Q: What does DFT-LDA give for neutral V(In) in GaInSeTe (No. 160) (biaxially strained by +1% in the (0001) plane (ordered-cell indices), supercell of 28 atoms)?
A: The theoretical widest gap near the Fermi level is 0.262 eV and the theoretical gap between filled and empty levels is 0.000 eV.

Q: What does revTPSS give for a neutral Si vacancy (site 5 of 7) in Si7C (C2/m) (32-atom cell)?
A: The density of states within about 0.4 eV of the Fermi level is 0.161 states/eV per atom.

Task: estimate the DFT (PBEsol) result for a neutral O vacancy in RuO2 (P42/mnm) (24-atom cell, Ru-rich).
Answer: formation energy 2.2 eV

Q: What does r2SCAN meta-GGA give for neutral V(C) (site 1 of 8) in C8NbSi4Ta3 (No. 156) (pure-element reservoirs, 48-atom supercell) (remark: doubtful: it includes the strain energy of another functional's geometry)?
A: The formation energy is 1.6 eV.

Q: What does DFT (PBEsol) give for a (010)-oriented film of Nb-Mn compound NbMn (thickness ≈ 11 Å, indexed as {110} in the underlying cubic cell, Cr substituted for the outermost Mn)?
A: The mean distance to the nearest neighbour is 2.521 Å, the height between the outermost atoms is 9.096 Å and the distance from a replaced site to the nearest atom of the rest of the film is 2.453 Å.

Task: estimate the HSE06 hybrid DFT result for wurtzite HgS(10-10) surface (14.7 Å thin film).
Answer: electron affinity 5.1 eV

Q: What does vdW-DF-cx give for the (110) surface of hawleyite (CdS) (16.8 Å thin film) (remark: doubtful: it includes the strain energy of another functional's geometry)?
A: The surface energy is 0.5 J/m2.

Q: What does DFT (PBEsol) give for GeNi3PtSi3 (No. 6)?
A: The density of states within about 0.4 eV of the Fermi level is 0.322 states/eV per atom.

Task: estimate the PBE+D3(BJ) result for Nb(Pt) in 1T-PtSe2 ((0001)-oriented, in-plane biaxial strain of +2.4%, 1 of 9 sites doped).
Answer: lattice constant a 3.862 Å, lattice constant c 4.781 Å, mean distance from the doped site to its 6 nearest neighbours 2.635 Å and change in volume per atom 2.262 %

Q: What does DFT (PBEsol) give for AsIMg2 (No. 160)?
A: The lowest optical phonon at the zone centre (negative if imaginary) is 39.82 cm⁻¹.

Q: What does DFT (PBEsol) give for Se substituting for Cl (5-fold site) in α-Cs3Sb2Cl9 (P321) (1 in 18)?
A: The theoretical widest gap near the Fermi level is 1.603 eV and the theoretical gap between filled and empty levels is 0.000 eV.
Experiment gives undoped Cs3Sb2Cl9 (P321) an optical gap of 2.86 eV (single crystal, 295 K, UV-vis absorption edge).

Task: estimate the DFT (PBEsol) result for cubic Ag2O(111) surface (10.9 Å thin film).
Answer: mean distance to the nearest neighbour 2.040 Å, distance between the film's outermost nuclei 9.482 Å and shortest distance between two atoms 2.012 Å

Q: What does DFT (PBE) give for I(S) in a sheet of InS (indium sulfide) (substitution level 1/18) (remark: doubtful)?
A: The work function is 4.3 eV.

Q: What does DFT (PBEsol) give for the (100) surface of Mn-Fe compound MnFe6 (No. 12) (8.7 Å thin film)?
A: The mean distance to the nearest neighbour is 2.391 Å, the distance between the film's outermost nuclei is 7.887 Å and the shortest distance between two atoms is 2.349 Å.

Q: What does DFT (PBEsol) give for GeSiW (No. 38)?
A: The formation energy is -0.2 eV/atom.

Q: What does DFT-LDA give for a neutral Ti vacancy in AlB2-type TiB2 (P6/mmm) (24-atom cell)?
A: The density of states within about 0.4 eV of the Fermi level is 0.198 states/eV per atom.

Task: estimate the DFT (PBEsol) result for the (100) surface of TaNbN (tantalum niobium nitride) (No. 129) (6.2 Å thin film).
Answer: surface energy 2.7 J/m2

Task: estimate the DFT (PBEsol) result for a two-dimensional structure of SSnTe.
Answer: theoretical band gap 0.0 eV

Q: What does r2SCAN+D3(BJ) give for S(Se) (site 4 of 6) in HfSe3TaTe (No. 6) (substitution level 1/12)?
A: The lattice constant a is 6.329 Å, the lattice constant b is 3.640 Å, the lattice constant c is 12.75 Å, the mean distance from the doped site to its 3 nearest neighbours is 2.494 Å and the change in volume per atom is -0.584 %.

Task: estimate the r2SCAN meta-GGA result for the (11-20) surface of Ba-Ga-Sn compound BaGa4Sn (No. 156) (9.5 Å thin film) (remark: doubtful: it includes the strain energy of another functional's geometry).
Answer: surface energy 0.5 J/m2

Task: estimate the DFT (PBE) result for Ni23B6 (nickel boride) (No. 225).
Answer: largest spin moment on one atom 0.426 μB

Task: estimate the PET-OMAD-S+D3(BJ) (machine-learned potential) result for a two-dimensional structure of AlCl3 (aluminum chloride) (No. 12) (2 ML).
Answer: cleavage energy 0.3 J/m2

Q: What does PET-OMat-S (machine-learned potential) give for the (100) surface of Ir4Pd (C2/m) (11.9 Å film)?
A: The surface energy is 2.4 J/m2.

Q: What does r2SCAN+rVV10 give for RbKW2O6 (rubidium potassium tungsten oxide) (No. 225)?
A: The density of states within about 0.4 eV of the Fermi level is 0.201 states/eV per atom.

Task: estimate the PET-OMat-S (machine-learned potential) result for the (110) surface of AlTaO4 (aluminum tantalum oxide) (No. 12) (7.2 Å thin film).
Answer: surface energy 0.7 J/m2

Q: What does MACE-MPA-0 (machine-learned potential) give for the (001) surface of Ni2GeSi (P21/m) (11.3 Å film)?
A: The surface energy is 1.3 J/m2.

Task: estimate the DFT-LDA result for a neutral Cd vacancy in CdZn3SSe3 (R3m) (32-atom cell) (remark: doubtful: the moment doesn't fit the electron count, so bands are partly filled on this k-mesh).
Answer: net spin moment of the cell 0.824 μB and largest spin moment on one atom 0.056 μB

Task: estimate the r2SCAN meta-GGA result for neutral V(Ti) in rutile O2Ti (calculated in a cell of 24 atoms).
Answer: net spin moment of the cell 4 μB

Q: What does MACE-MPA-0 (machine-learned potential) give for Ta2NiSe5 (Cmcm) (remark: doubtful: it includes the strain energy of another functional's geometry)?
A: The formation energy is -0.7 eV/atom.

Task: estimate the revPBE result for cubic NZr(001) surface (6.9 Å thin film) (remark: doubtful: it includes the strain energy of another functional's geometry).
Answer: surface energy 1.2 J/m2

Task: estimate the DFT (PBE) result for hexagonal SeZn(11-20) surface (6.1 Å thin film).
Answer: electron affinity 3.7 eV
Experimentally, SeZn (F-43m) has an electron affinity of 4.09 eV (approximate value).

Task: estimate the DFT (PBEsol) result for δ-CsI3Pb(010) surface (No. 62) (9.5 Å thin film).
Answer: electron affinity 3.0 eV